When the (11-20) surface of CaHfNP (R3m) (3.5 Å film) is calculated with PBE, the calculated Eg^dir is 1.947 eV.
We ran PBE0@PBE on the (101̄0) face of greenockite (CdS) (14.3 Å film) and found that its conduction band minimum below the vacuum level is 3.9 eV. Experimentally, CdS (P63mc) has an electron affinity of 4.6 eV.
We ran RPBE on In₂GeSiO₇ (Cm, No. 8) and found that its calculated widest gap in the density of states around EF is 2.605 eV and its calculated energy gap between occupied and unoccupied states is 2.605 eV.
We ran HSE06@PBE on HgAs₂O₆ (112̄0) (P3̄1m, No. 162) (7.4 Å film) and found that its calculated VBM–CBM gap is 3.6 eV.
We ran r2SCAN on Li₂TiF₆ (001) (P4₂/mnm, No. 136) (13.6 Å film) and found that its calculated VBM–CBM gap is 5.1 eV.
When a neutral As-on-P antisite (site 1 of 2) in In3NPAs (P3m1) (36-atom cell, from the pure elements) is calculated with PBE (remark: doubtful), the E_f is 0.1 eV.
We ran PBEsol on ordered Sn₀.₅Si₀.₅O₂ (C222₁, No. 20) and found that its lowest zone-center optical phonon frequency (negative if imaginary) is 62.13 cm⁻¹ and its average electronic part of the relative permittivity is 2.818.
When CaC₂-I (110) (16.2 Å film) is calculated with HSE06@PBE, the calculated Eg^dir is 2.889 eV.
When TiZrNTe₂ (R3m, No. 160) is calculated with PBE+D3(BJ), the lattice parameter a is 3.365 angstrom, the c is 29.53 angstrom, the density ρ is 7.023 g/cm3, the average distance from each atom to its closest neighbor is 2.475 angstrom and the mean spacing of neighbouring layers is 9.842 angstrom.
We ran PBE on a neutral Sb-site vacancy in ordered In₀.₅Al₀.₅As₀.₅Sb₀.₅ (Pmm2, No. 25) (32-atom cell) and found that its calculated energy gap between occupied and unoccupied states is 0.000 eV.
We ran r2SCAN on chalcopyrite AgInSe₂ (110) (8.6 Å film) and found that its E_vac − E_VBM is 5.9 eV.
We ran PBE on Pd₅CdSe (P4/mmm, No. 123) and found that its lattice parameter a is 4.067 angstrom and its c is 7.128 angstrom. Experiment gives Pd5CdSe (P4/mmm) a = 4.006, c = 7.005 Å (powder XRD).
When ordered Ga₀.₈Al₀.₂Sb (R3m, No. 160) is calculated with PET-OMat-S+D3(BJ) (machine-learned potential) (remark: without LO-TO splitting), the maximum zone-center phonon frequency (no LO-TO splitting) is 328 cm⁻¹.
When a neutral Ti-on-Hf antisite (site 2 of 2) in Hf2ZrTiSi8 (Pm) (24-atom cell) is calculated with LDA, the mean outward relaxation of the nearest neighbours around the defect is -0.041 angstrom and the largest displacement of a host atom is 0.054 angstrom.
We ran MACE-MPA-0 (machine-learned potential) on a Pd-on-Cu substitution in AlCu (P6₃/mmc, No. 194) (1 in 18) and found that its substitutional energy is -1.4 eV.
When ordered Mg₀.₆Zn₀.₄O (110) (I4/mmm, No. 139) (6.4 Å film) is calculated with B3LYP, the E_vac − E_VBM is 6.0 eV.